Computed values

CdSe4TeZn4 (R3m), under biaxial strain of +1% in the (0001) plane by HSE => atomic volume 25.7 Å³/atom
Br4CdV (C2/m), up-up-down magnetic order by PBEsol+U => maximum local spin moment 2.600 μB, E − E(FM start) 3.045 meV per V atom
Au2CO3 (P2_1/m) by HSE => calculated band gap E_g 1.58 eV
CHfTa2 (Amm2) by GGA-PBEsol => atomic volume 15.6 Å³/atom
NbGeW2Si2 (Amm2) by r²SCAN => D(E) averaged from about 0.2 eV below to about 0.2 eV above E_F 0.553 states/eV per atom
Cd5MgS4Te2 (P3m1) by MACE-MPA-0 (machine-learned potential) => C44 11.93 GPa, Hill-averaged Poisson ratio 0.353, longitudinal wave speed c_L in a polycrystal 3.623 km s⁻¹, polycrystalline transverse sound velocity 1.729 km s⁻¹, θ_D from the mean sound velocity 187.6 K
B2CoPd (Pmc2_1) by GGA-PBEsol => mass density 8.687 g/cm³, average nearest-neighbor distance ⟨d_NN⟩ 1.951 angstrom, length of lattice vector a 3.021 angstrom, b lattice parameter 4.200 angstrom, unit-cell edge length c 5.635 angstrom, avg. NN distance at the Pd site (7 neighbors) 2.276 angstrom
C2GaOTi4 (P-6m2) by HSE => ΔH_f -1.40 eV/atom
La3GdIn4 (P4/mmm) by GGA-PBEsol => ΔH_f -0.53 eV/atom
CoFeInTi (F-43m) by DFT-LDA => D(E) averaged from about 0.2 eV below to about 0.2 eV above E_F 0.296 states/eV per atom, average Fermi velocity 2.269 10⁵ m/s
Mo4NbW2 (I4mm) by PET-OMat-S (machine-learned potential) => VRH shear modulus G 110.4 GPa, Young's modulus E in the Hill approximation 288.6 GPa, C11 436.3 GPa, C12 159.2 GPa, C13 157.1 GPa, C33 430.4 GPa
Sc2TiO5 (Cmcm), +2.4% biaxial strain in the (001) plane by GGA-PBEsol (remark: doubtful) => directional harmonic mean hole mass ⟨1/m_h*⟩⁻¹ 1.465 m₀
F6MnNi (R-3) by r²SCAN => ΔH_f -2.53 eV/atom
AgAlSe2 (P-4m2), -1.5% biaxial strain in the (001) plane by r²SCAN => calculated E_g^dir 1.368 eV [measured: unstrained AgAlSe2 (I-42d): band gap = 2.55 eV]
CoPt (P-3m1) by SCAN => magnetic moment 1.13 μB per atom [measured: CoPt (tetragonal, P4/mmm): saturation moment per atom = 1.18 μB]
Ni2Si2TiZr (P-4m2) by vdW-DF-cx (remark: doubtful) => directional harmonic mean hole mass ⟨1/m_h*⟩⁻¹ 1.022 m₀
CH7N7O4 (Pc) by r²SCAN+D3(BJ) => calculated band gap E_g 2.62 eV
Hg2SSe3Zn2 (Pm) by GGA-PBEsol => minimum optical phonon frequency ω_min at the Γ point (imaginary modes negative) 24.63 cm^-1, energy at which optical absorption first reaches 10 per micrometre 1.772 eV, reflectance R at λ = 589 nm 30.52 %, n(589 nm) 3.292, absorption index k at 589 nm 0.729, n(193 nm) 2.061
K3O4Sb (Imm2) by GGA-PBEsol => calculated band gap E_g 2.33 eV
Sb2Sc3Se (Immm) by HSE => atomic volume 23.5 Å³/atom
BCCo2Rh2Y4 (I4/mmm), uniaxially strained by -0.5% along [001] by GGA-PBEsol => calculated band gap E_g 0.00 eV
Nb7Ru (Im-3m), +4.5% [001] uniaxial strain, lateral dimensions fixed by r²SCAN+SOC => D(E) averaged from about 0.2 eV below to about 0.2 eV above E_F 1.109 states/eV per atom, total energy per atom referenced to zero strain 29.64 meV/atom, applied uniaxial stress (σ > 0 for tension) 11.75 GPa
Hf2Ni3CuAl2 (P3m1) by SevenNet-0 (machine-learned potential) => atomic volume 14.7 Å³/atom
Fe5PdPt6 (Immm) by SevenNet-l3i5 (machine-learned potential) => minimum optical phonon frequency ω_min at the Γ point (imaginary modes negative) 43.33 cm^-1
AgIn4LiSi2Sr2 (Amm2) by GGA-PBEsol => ΔH_f -0.34 eV/atom
CuMg4Pd3 (Cmmm) by HSE12s => calculated band gap E_g 0.00 eV
AgAuCu2In8 (I4/mmm) by HSE => D(E) averaged from about 0.4 eV below to about 0.4 eV above E_F 0.314 states/eV per atom
TaNi (Pm-3m) by r²SCAN => atomic volume 14.2 Å³/atom
GaS4V2 (I4_1/amd), uniaxially strained by +1% along [110] by r²SCAN => magnetic moment 0.00 μB per atom
Ru6SnZn5 (Cmmm) by PET-OMat-S (machine-learned potential) => ΔH_f 0.12 eV/atom
Pd3Sb2S8 (P-3m1) by r²SCAN+D3(BJ) => atomic volume 25.0 Å³/atom
Mo2Nb2Ti3 (C2/m) by r²SCAN => length of lattice vector a 10.13 angstrom, b lattice parameter 3.224 angstrom, unit-cell edge length c 7.277 angstrom, mass density 7.399 g/cm³, average nearest-neighbor distance ⟨d_NN⟩ 2.726 angstrom, conventional unit cell angle β 100.2 degrees